Calculated properties

| Crystal | Symmetry | Case | measured | Method | Remark | Result |
|---|---|---|---|---|---|---|
| monoclinic FeNa4O3 | Cc | spins ferromagnetic | FeNa4O3 (Cc): a = 10.967, b = 5.82, c = 8.224 Å (diffraction, on the paper's own axes), density = 2.75 g/cm³ (single crystal) | r2SCAN meta-GGA | - | cell parameter a 10.84 Å; b-axis length 5.756 Å; c 8.184 Å; ρ_calc 2.787 g/cm3; nearest-neighbor distance averaged over all atoms 2.073 Å; β (conventional cell) 113.9 degrees |
| tetragonal Ti3SnS8 | P-4 | - | - | r2SCAN meta-GGA | - | calculated band-gap energy 1.62 eV |
| NbV2WSi8 | Pmmm | at 2 GPa | - | PET-OMat-S (machine-learned potential) | - | volume 13.4 Å³ per atom |
| tetragonal PtNiCoFe | P4/mmm | on the lattice of FePdNiPt | - | DFT (PBEsol) | - | electronic density of states near the Fermi level (within about 0.2 eV) 0.908 states/eV per atom; spin polarisation of the electronic states near the Fermi level -62.59 %; maximum atom-resolved spin moment 2.948 μB |
| orthorhombic CoKF4 | Amm2 | - | - | PBE+U | - | volume 15.7 Å³ per atom |
| monoclinic Nb5Hf | P2/m | - | - | DFT (PBE) | - | ρ_calc 9.473 g/cm3; nearest-neighbor distance averaged over all atoms 2.846 Å; cell parameter a 2.934 Å; b-axis length 4.674 Å; c 8.221 Å; β (conventional cell) 90.21 degrees |
| CuPt-ordered Ga0.5Al0.5As | R3m | +3% uniaxial strain along [0001] | - | CHGNet 0.3.0 (machine-learned potential) | - | E_strain 2.598 meV/atom; uniaxial stress σ (positive in tension) 1.218 GPa |
| chalcopyrite NaPN2 | I-42d | -2.4% biaxial strain in the (001) plane | unstrained NaPN2 (I-42d): volume = 10.78 Å³/atom (diffraction) | PET-OMAD-S (machine-learned potential) | - | volume 10.6 Å³ per atom |
| CoRh2O4 | Fd-3m | -1% biaxial strain in the (001) plane | - | DFT (PBEsol) | doubtful: the gap is so narrow that the bands may be inverted | electron band mass 0.32 m₀ |
| monoclinic GeC3O8 | C2 | +4.5% biaxial strain in the (001) plane, other dimensions held | - | DFT-LDA | - | electron band mass 0.94 m₀ |
| La2ScTiO6 | Pm | on the lattice of La2LuScO6 | - | WC | - | total magnetic moment per atom 0.10 Bohr magnetons per atom |
| L10 titanium monoaluminide | - | - | - | DFT (PBE) | - | volume 16.2 Å³ per atom |
| cubic Laves phase Ni2Sc | - | - | - | DFT-LDA | - | electronic density of states near the Fermi level (within about 0.2 eV) 0.663 states/eV per atom |
| monoclinic Ta2AlLuO8 | P2 | - | - | r2SCAN meta-GGA | - | electron band mass 2.47 m₀ |
| monoclinic W2NbTaC4 | P2/m | -0.5% biaxial strain in the (100) plane | - | r2SCAN meta-GGA | - | electronic density of states near the Fermi level (within about 0.2 eV) 0.384 states/eV per atom; E_strain 1.043 meV/atom; average in-plane stress (tensile positive) -3.051 GPa |
| orthorhombic NiPtTi2Si2 | Pmn21 | -1.5% biaxial strain in the (010) plane | - | BLYP | - | electronic density of states near the Fermi level (within about 0.4 eV) 0.529 states/eV per atom; E_strain 6.182 meV/atom; average in-plane stress (tensile positive) -4.539 GPa |
| cubic europium dihydride | Fm-3m | - | - | r2SCAN meta-GGA | - | E_f -0.68 eV/atom |
| ScInN2 | P4/mmm | - | - | r2SCAN meta-GGA | - | electron band mass 0.14 m₀ |
| rhombohedral Ga4PAs2Sb | R3m | - | - | GFN1-xTB (tight binding) | - | volume 24.8 Å³ per atom |
| hexagonal Rh6MgP4 | P-6m2 | -1% biaxial strain in the (0001) plane | unstrained Rh6MgP4 (P-6m2): volume = 13.69 Å³/atom (diffraction) | DFT (PBEsol) | - | volume 13.4 Å³ per atom |
| rhombohedral In2CS | R3m | - | - | vdW-DF2 | without LO-TO splitting | highest-frequency Γ mode without LO–TO splitting 442 cm^-1 |
| hexagonal copper scandium oxide | P-6m2 | - | CuScO2 (P63/mmc): volume = 12.79 Å³/atom (250 K, diffraction) | r2SCAN meta-GGA | - | volume 12.2 Å³ per atom |
| Ga3P2As | I-4m2 | - | - | DFT-LDA | - | Hill shear modulus 52.24 GPa; Hill-averaged Young's modulus 130.0 GPa; single-crystal elastic constant C11 164.0 GPa; single-crystal elastic constant C12 30.00 GPa; single-crystal elastic constant C13 60.37 GPa |
| trigonal ordered Sn0.5Ge0.25Si0.25 | P3m1 | +3% uniaxial strain along [0001], other dimensions held | - | LAK | - | electronic density of states near the Fermi level (within about 0.2 eV) 0.207 states/eV per atom |